First-principles data

We ran DFT-r2SCAN on Fe₃Sn₂ (R3̄m, No. 166) (+3% biaxial strain in the (0001) plane) and found that its magnetic moment is 1.42 μB per atom. Experiment gives Fe3Sn2 (R-3m) a net moment of 1.26 μB/atom (roughly, at 5 K, by magnetometry, on a single crystal). When Mg₃Pd₄Ga₂ (P3̄m1, No. 164) (+1.2% biaxial strain in the (0001) plane) is calculated with r²SCAN+SOC, the volume is 15.6 Å³ per atom. We ran DFT-r2SCAN on fluorite-type SnO₂ and found that its calculated band gap is 0.79 eV. Experiment gives SnO2 (P42/mnm) a band gap of 3.7 eV (n-type). When SrCaMg4Al4N8 (P1) is calculated with DFT-HSE06, the calculated band gap is 3.58 eV. When Fe₂Si (P3̄m1, No. 164) (+1.6% uniaxial strain along [0001], other dimensions held) is calculated with SevenNet-l3i5 (machine-learned potential), the energy relative to the unstrained cell is 3.311 meV/atom and the uniaxial stress, positive in tension is 5.997 GPa. We ran DFT-HSE06 on Hf₂WCo₃AlGe₂ (Pm, No. 6) (remark: doubtful: it includes the strain energy of another functional's geometry) and found that its formation energy is -0.17 eV per atom. When CdHgZnTe₃ (P3m1, No. 156) is calculated with DFT (LDA), the bulk modulus is 56 GPa. When Cr3WB4 (Pc) is calculated with r²SCAN+rVV10, the calculated band gap is 0.00 eV. When Cd₄HgS₄Te (Cm, No. 8) is calculated with Stillinger-Weber (force field), the shear modulus (Hill average) is 32.45 GPa, the Young's modulus (Hill average) is 81.98 GPa, the Poisson's ratio (Hill average) is 0.263, the longitudinal speed of sound in a polycrystal is 4.213 km/s, the transverse speed of sound in a polycrystal is 2.389 km/s and the elastic Debye temperature is 265.4 K. We ran HSE06+BSE on BiNbO₄ (C2/c, No. 15) (+1.5% biaxial strain in the (010) plane) and found that its refractive index at 589 nm with excitons is 2.620. We ran PBEsol+SOC on TaFe₇ (Fm3̄m, No. 225) (on the lattice of TaPd7) and found that its density of states within about 0.2 eV of the Fermi level is 1.327 states/eV per atom, its largest spin moment on one atom is 2.987 μB and its largest orbital moment on one atom, in size is 0.127 μB. When BiNS₂F₆ (Cmmm, No. 65) (+0.75% shear strain between [100] and [010]) is calculated with revPBE0, the calculated band gap is 3.69 eV.